Calculated properties

Task: estimate the DFT (PBEsol) result for Rb<sub>2</sub>ZrClI<sub>3</sub>Br<sub>2</sub> [Cm] (+3% uniaxial strain along [001]).
Answer: volume per atom 38 Å^3/atom

Q: What does r2SCAN+D3(BJ) give for Pb<sub>2</sub>TiS<sub>3</sub>Se<sub>3</sub> [P3m1] (on the lattice of Sn2TiS3Se3)?
A: The frequency of the lowest Γ-point optical mode (negative values denote imaginary frequencies) is 16.75 cm^-1.

Task: estimate the PET-OMAD-S (machine-learned potential) result for Mg<sub>3</sub>BeP<sub>2</sub>N<sub>6</sub> [P1].
Answer: volume per atom 10 Å^3/atom

Task: estimate the r2SCAN meta-GGA result for Y<sub>2</sub>La<sub>4</sub>Pd<sub>3</sub>Pt<sub>3</sub> [I4/mmm] (on the lattice of Ca2La4Pd3Pt3).
Answer: electronic density of states near the Fermi level (within about 0.4 eV) 0.705 states/eV per atom

Q: What does DFT (PBEsol) give for In<sub>2</sub>AlP<sub>2</sub>N [Cm]?
A: The heat of formation is -0.3 eV atom⁻¹.

Task: estimate the HSE06 hybrid DFT result for MoSiB<sub>4</sub> [Immm] (remark: without LO-TO splitting).
Answer: top zone-centre optical mode 954 cm^-1

Task: estimate the vdW-DF-C09 result for K<sub>2</sub>YBiTe<sub>4</sub> [P2/m].
Answer: heat of formation -1.1 eV atom⁻¹

Q: What does r2SCAN meta-GGA give for scheelite-type barium molybdate?
A: The max. Γ phonon freq. (computed cell) is 907.6 cm^-1.

Task: estimate the HSE06 hybrid DFT result for InAl3P3Sb [Pmm2] (+3% biaxial strain in the (001) plane).
Answer: a 4.186 Å, b lattice parameter 4.187 Å, lattice parameter c 11.14 Å, ρ<sub>calc</sub> 3.491 g/cm³, average nearest-neighbor distance ⟨d<sub>NN</sub>⟩ 2.475 Å and min. Sb–1NN distance 2.628 Å

Task: estimate the vdW-DF-cx result for SrCa<sub>3</sub>SiGeO<sub>8</sub> [C2] (remark: doubtful: it includes the strain energy of another functional's geometry).
Answer: heat of formation -3.0 eV atom⁻¹

Q: What does GAM give for Pb<sub>3</sub>SnTe<sub>4</sub> [C2/m] (remark: without LO-TO splitting)?
A: The top zone-centre optical mode is 94 cm^-1.
In experiments on Sn0.25Pb0.75Te (alloy, Fm-3m), the highest zone-centre phonon is 35.7 cm⁻¹ (film, 300 K, infrared reflectivity).

Task: estimate the r2SCAN meta-GGA result for Sr<sub>6</sub>InGa<sub>2</sub>Si<sub>3</sub> [C2].
Answer: electronic density of states near the Fermi level (within about 0.4 eV) 0.403 states/eV per atom, max. Γ phonon freq. (computed cell) 256.2 cm^-1 and ΔE<sub>mix</sub> vs. Amm2 Sr<sub>2</sub>InSi and Amm2 Sr<sub>2</sub>GaSi 3.657 meV atom⁻¹